Computed values

At the PBEsol level, rhombohedral Ta₂MoCo₉ (R3m) (biaxial ε∥ = -1.6%, (0001) plane) shows an out-of-plane strain normal to (0001) of 0.996 %. At the PBE level, monoclinic GeO₂ (C2/c) (biaxial ε∥ = +1.6%, (001) plane) shows a calculated direct band gap of 3.316 eV. Experiment gives unstrained GeO2 (rutile, P42/mnm) a band gap of 4.68 eV. At the PBEsol level, CdZnS2 (P3m1) (-2.4% biaxial strain in the (0001) plane) shows a calculated direct band gap of 1.147 eV. At the RPBE level, B2 MnAu (Pm-3m) shows a DOS within ~0.4 eV of EF of 0.570 states/eV per atom and a max. atomic spin moment ms of 3.892 Bohr magnetons. As measured, MnAu (CsCl type, tetragonally distorted at room temperature, P4/mmm) has an ordered moment of 4.6 μB (for Mn, extrapolated to 0 K). According to PBE, PbZrO2Se (P4/mmm) (at 20 GPa) (remark: doubtful: the cells may differ in a second way, such as a distortion that only some of them made, so their differences needn't come from the stated change) has an effective mass of electrons of 0.17 m_e. At the PBE+D3(BJ) level, α-CsPbBr₃ shows a volume per atom of 42.2 Å³ per atom. When it is measured, the volume is 40.45 Å³/atom (diffraction). According to MACE-MPA-0 (machine-learned potential), tetragonal NaLaMn₂O₆ (P4/mmm) (uniaxial [110] strain of -1.6%) (remark: not the ground state) has an energy relative to the unstrained structure of 2.143 meV atom⁻¹ and a uniaxial stress (tension positive) of -3.774 GPa. According to PBE0@PBE, SiGe (Pmma) has a calculated direct band gap of 1.779 eV.